Computed values

The (001) surface of rock-salt LiCl in Fm-3m (5.1 Å film) was studied in HSEsol, where its VBM depth below vacuum equals 8.1 eV. Within PBEsol, the (11-20) surface plane of IGZO in R3m (6.6 Å thin film) is found to have a VBM depth below vacuum of 6.4 eV. Within PBEsol, the (11-20) surface plane of GaAlAs2 in R3m (6.0 Å thin film) is found to have a VBM depth below vacuum of 5.2 eV. The (11-20) surface plane of Zn2SSe in R3m (5.8 Å thin film) was studied in HSE06@PBE, where its VBM depth below vacuum equals 6.5 eV. Experiment gives InAs (F-43m) an ionisation energy of 5.42 eV. The (001) surface of InAs in Pa-3 (3.8 Å film) was studied in PBEsol, where its VBM depth below vacuum equals 5.4 eV. Within HSE06, the (11-20) surface plane of TiSiC2 in P3m1 (6.5 Å thin film) is found to have a VBM depth below vacuum of 4.7 eV. A slab cut parallel to the (010) plane of Ga2AlAsSb2 (t_film ≈ 9 Å, surface ∥ parent {100}_tet) was studied in TPSS, where its VBM depth below vacuum equals 4.7 eV. Within LDA, the (111) surface plane of potassium sulfide in Fm-3m (17.0 Å thin film) is found to have a VBM depth below vacuum of 3.5 eV. Within HSE06@PBE, an ultrathin sheet of MoTeSe is found to have a VBM depth below vacuum of 5.1 eV. Experiment gives GeSe (orthorhombic layered, Pnma) an ionisation energy of 5.48 eV (XPS). An ultrathin sheet of orthorhombic germanium selenide (1-layer) was studied in HSE06, where its VBM depth below vacuum equals 4.8 eV. The (11-20) surface of K2PtC2 in P-3m1 (7.6 Å film) was studied in LDA, where its VBM depth below vacuum equals 2.7 eV. Within r²SCAN, the (110) surface plane of NbRuSb half-Heusler (4.4 Å thin film) is found to have a VBM depth below vacuum of 4.1 eV.